First-principles data

YBiO (P4/nmm) by r2SCAN => crystallographic density Dx 8.03 g/cc, cohesive energy per atom 5.42 eV/atom, density of states at the Fermi level 0.13 per eV per atom
MgFeIr2 (P4/mmm) by r2SCAN => max. atomic moment 3.41 μ_B, magnetisation μ0M 0.88 T, absolute value of the spin polarization at EF 60 %, E(lowest non-FM order) − E(FM) 9 meV per magnetic atom
LiReO4 (P42/nmc) by HSE06 => calculated band gap 5.58 eV
AlHI2 (P21) by r2SCAN+rVV10 => crystallographic density Dx 3.58 g/cc, energy above the lowest-energy combination of other phases 24 meV per atom, cohesive energy per atom 2.74 eV/atom
EuAg8Hg15Ga8S32 (P-4) by r2SCAN (remark: the magnetic order is undecided) => magnetic moment 0.11 μB per atom
TiTaFeCoAs2 (Pmn21), (100) surface plane, without spin polarization by PBEsol => surface formation energy 2.41 J/m2
BaLaMgSbO6 (Pc) by r2SCAN => atomic volume 13.2 A^3/atom
Ca3Al4O9 (Cmm2) by a calculation of effective masses (r2SCAN on HSE06's structure, without spin-orbit coupling) => splitting between the spin-up and spin-down conduction band minima 0.00 eV, energy separation to the next conduction band at the CBM 1.55 eV, minimum splitting between the top two valence bands near the VBM 0.00 eV, smallest principal effective mass of holes 6.78 m0, magnitude of the exchange splitting of the valence band edge 0.00 eV, VB1–VB2 splitting at the VBM 0.04 eV
ScNbGe2 (Pmn21) by r2SCAN+rVV10 => magnetic moment 0.00 μB per atom
Pd3Cu2Au4Sn (R-3m) by r2SCAN+rVV10 => E_form -0.17 eV/atom
La12Sc8Al11BO48 (I-4) by HSE06 => E_form -3.47 eV/atom
AgTiTe2 (P-3m1) by r2SCAN => crystallographic density Dx 6.86 g/cc, cohesive energy per atom 3.53 eV/atom, density of states at the Fermi level 0.382 per eV per atom
NaBaLaWO6 (P21), neutral oxygen monovacancy by r2SCAN+U => change in net spin moment caused by a single vacancy 2 μ_B
CsC6 (P6/mmm) by r2SCAN => shear modulus 66 GPa, Young's modulus 166 GPa
Ag2Hg2SiSe3S2 (C2) by r2SCAN => E_form -0.34 eV/atom
Tl2InCr2HfSe8 (C2/m) by r2SCAN => crystallographic density Dx 6.24 g/cc, energy above the lowest-energy combination of other phases 54 meV per atom, cohesive energy per atom 3.70 eV/atom, density of states at the Fermi level 0.44 per eV per atom
CsCu2VTe4 (Ama2), (010) surface plane by r2SCAN => ionization potential 3.82 eV
Sr2RuO5 (Pnma) by r2SCAN => atomic volume 13.3 A^3/atom
Zn2Be3GeSi4N10 (Pmc21) by HSE06 => atomic volume 9.2 A^3/atom
SnTaO3 (C2) by r2SCAN => atomic volume 16.7 A^3/atom [lab value: SnTaO3 (Pm-3m): volume 11.68 Å³/atom (diffraction)]
Ta2Sb (P4/nmm) by r2SCAN+D4 => magnetic moment 0.00 μB per atom
Zr2MnSb3 (P-4m2) by r2SCAN, with faces that a learned potential relaxed and DFT didn't => E_f (5 nm NP, from slabs relaxed by MLIP, not DFT) -0.336 eV/atom
beryllium tungstate (BeWO4) (F-43m) by r2SCAN => r2SCAN-calculated ε_inf 2.35
Ga7Al7BiAs13 (R3), (10-11) surface by r2SCAN (remark: may be polar) => surface formation energy 1.00 J/m2